First-principles data

## B1 Mg1 Rh3 (P63/mmc)
optB86b-vdW results
average volume per atom: 13.3 Å^3/atom

## C2 O6 Sr1 Zn1 (R-3)
HSE06 results
average volume per atom: 11.7 Å^3/atom

## silver tetraiodomercurate (I-42m)
HSE06 results
average volume per atom: 40.0 Å^3/atom
measured: Ag2HgI4 (I-4): volume 36.01 Å³/atom (diffraction)

## Ag1 Cu1 Sn1 Y2 (Amm2)
PBEsol results
average volume per atom: 21.7 Å^3/atom

## L12 TiIr3 (Pm-3m), +2% biaxial strain in the (001) plane
HSE06 results
average volume per atom: 14.4 Å^3/atom
measured: unstrained TiIr3 (Pm-3m): volume 14.36 Å³/atom (diffraction)

## Se4 Sn1 Ti1 (P2221)
PET-MAD-S 1.6 (machine-learned potential) results
average volume per atom: 30.6 Å^3/atom

## MgZrGa2 (P4/mmm)
LDA results
average volume per atom: 17.0 Å^3/atom

## Mg2 S1 Se1 (R-3m), (0001)-plane biaxial strain: +1%
r2SCAN results
average volume per atom: 19.2 Å^3/atom

## Os1 Ru1 Sb4 (P2/m)
PET-MAD-S 1.6 (machine-learned potential) results
average volume per atom: 21.7 Å^3/atom

## Ge3 Si2 (R-3m), (0001)-plane biaxial strain: +1.5%
r2SCAN results
average volume per atom: 22.2 Å^3/atom

## δ-TaNO
optB88-vdW results
average volume per atom: 13.3 Å^3/atom
measured: TaNO (P21/c): volume 10.66 Å³/atom (diffraction)

## Al1 Br6 Cs2 Na1 (Fm-3m)
r2SCAN results
average volume per atom: 32.4 Å^3/atom

## Ag1 Rh1 Ru4 (P-6m2)
r2SCAN results
average volume per atom: 14.2 Å^3/atom

## Al1 Ru2 Sc2 (Immm), (001)-plane biaxial strain: -0.8%
PBEsol results
average volume per atom: 17.1 Å^3/atom

## Ag1 Al3 Ba1 (I4mm)
optB88-vdW results
average volume per atom: 23.6 Å^3/atom

## Ta1 W2 (Fd-3m)
PET-MAD-S 1.6 (machine-learned potential) results
average volume per atom: 17.1 Å^3/atom

## Hf1 Pd2 Ti1 W2 (Imm2)
PBEsol results
average volume per atom: 16.7 Å^3/atom

## Br1 Cs1 F2 (R-3m)
AM05 results
average volume per atom: 32.5 Å^3/atom

## Al3 Bi2 O6 Sb1 (C2/m)
MACE-MPA-0 (machine-learned potential) results
average volume per atom: 13.7 Å^3/atom

## In1 Ni6 Ti1 (P4/mmm)
PBEsol results
average volume per atom: 11.9 Å^3/atom

## antimony selenobromide (P63mc)
r2SCAN+D3(BJ) results
average volume per atom: 29.9 Å^3/atom

## Ge2 Rh1 (Fm-3m)
PBEsol results
average volume per atom: 16.8 Å^3/atom

## As1 F4 O4 Sb3 (P1)
HSE06+D3(BJ) results
remark: doubtful: it relaxed to a cell whose proportions differ from the given one's by over 8%
average volume per atom: 16.8 Å^3/atom

## Al3 In1 Ru2 (P4/mmm)
PET-OMAD-S (machine-learned potential) results
remark: doubtful: it relaxed to a cell whose proportions differ from the given one's by over 8%
average volume per atom: 15.4 Å^3/atom